SrTeF6 (C2/m, no. 12) was studied in DFT-PBEsol, where its theoretical smallest direct gap equals 4.395 eV.

Within M05, Al2Ga2In3Sb7 (R3m, no. 160) is found to have a theoretical smallest direct gap of 1.196 eV.

Within MS-PBEl, lithium nitride (Pm-3m, no. 221) (+3% uniaxial strain along [001]) is found to have a theoretical smallest direct gap of 1.699 eV.

Within DFT-HSE06, sodium lutetium sulfide (R-3m, no. 166) (+3% biaxial strain in the (0001) plane) is found to have a theoretical smallest direct gap of 4.315 eV.

Within DD-r2SCANH, BiAlO3 (C2/m, no. 12) (+2% biaxial strain in the (001) plane) is found to have a theoretical smallest direct gap of 5.225 eV.

fluorite CdF2 (Fm-3m) was studied in DFT-PBEsol, where its theoretical smallest direct gap equals 3.357 eV. In the lab, CdF2 (Fm-3m) shows a smallest direct gap of 8.4 eV.

Al2GaP2Sb (I-4m2, no. 119) (-3.6% uniaxial strain along [001], other dimensions held) was studied in DFT-r2SCAN, where its theoretical smallest direct gap equals 1.182 eV.

ordered Hg0.25Zn0.75S0.75Te0.25 (R3m, no. 160) (-0.8% uniaxial strain along [1-100]) was studied in r2SCANh+SOC (remark: doubtful: the gap is so narrow that the bands may be crossed or inverted), where its theoretical smallest direct gap equals 0.275 eV.

Al2InPAs2 (Imm2, no. 44) (at 2 GPa) was studied in DFT-HSE06, where its theoretical smallest direct gap equals 2.532 eV.

ordered Zn0.25Cd0.75S0.75Se0.25 (P3m1, no. 156) (at 1 GPa) was studied in DSH, where its theoretical smallest direct gap equals 2.270 eV.

ordered Cd0.25Mg0.75S (R-3m, no. 166) was studied in DFT-HSE06, where its theoretical smallest direct gap equals 3.308 eV.

Within M06-SX, gallium antimonide-I (+1% biaxial strain in the (001) plane) is found to have a theoretical smallest direct gap of 0.876 eV, an energy relative to the unstrained cell of 1.322 meV/atom and a mean in-plane stress, positive in tension of 0.871 GPa. Experiment gives unstrained GaSb (zincblende, F-43m) a band gap of 0.7 eV (300 K).

Within DFT-r2SCAN, ScTlF6 (R-3, no. 148) (+1.2% uniaxial strain along [0001]) is found to have a theoretical smallest direct gap of 4.828 eV.

rocksalt lead(II) selenide was studied in N12, where its theoretical smallest direct gap equals 0.392 eV. When PbSe (Fm-3m) is measured, the smallest direct gap is 0.29 eV (rocksalt, 300 K, direct).

Within DFT-HSE06, calcium nitride (P-3m1, no. 164) (+1.2% biaxial strain in the (10-10) plane) is found to have a theoretical smallest direct gap of 2.815 eV, an energy relative to the unstrained cell of 0.738 meV/atom and a mean in-plane stress, positive in tension of 0.602 GPa. Experiment gives unstrained Ca3N2 (α, anti-bixbyite, Ia-3) a band gap of 1.55 eV.

VLiCsKTe4 (I-4, no. 82) was studied in SCAN+rVV10, where its theoretical smallest direct gap equals 0.947 eV.

Nb2LuYO8 (Cm, no. 8) was studied in DFT-HSE06, where its theoretical smallest direct gap equals 5.485 eV.

Within DFT-HSE06, β-TaNO (P21/c) is found to have a theoretical smallest direct gap of 3.312 eV. Experiment gives it a smallest direct gap of 2.67 eV (powder, optical).

NbAlPb2O6 (Fm-3m, no. 225) was studied in DFT-r2SCAN, where its theoretical smallest direct gap equals 3.196 eV.

Within optPBE-vdW, wurtzite boron nitride (+2.25% shear strain between [1-100] and [11-20]) is found to have a theoretical smallest direct gap of 8.085 eV. As measured, BN (hexagonal (layered), P63/mmc) has a smallest direct gap of 6.42 eV (film, 300 K, photocurrent excitation spectroscopy).

Fr2K6Te3Se (Fmm2) was studied in MN15-L, where its theoretical smallest direct gap equals 1.318 eV.

Within DFT-HSE06, ordered Ba0.25Ca0.75Se (P4/mmm, no. 123) (at 8 GPa) is found to have a theoretical smallest direct gap of 2.482 eV.

ordered NaSbS0.5TeSe0.5 (P1, no. 1) was studied in DD-RSH-CAM, where its theoretical smallest direct gap equals 1.156 eV.

SnMgPAs (I212121, no. 24) was studied in DFT-HSE06, where its theoretical smallest direct gap equals 1.690 eV.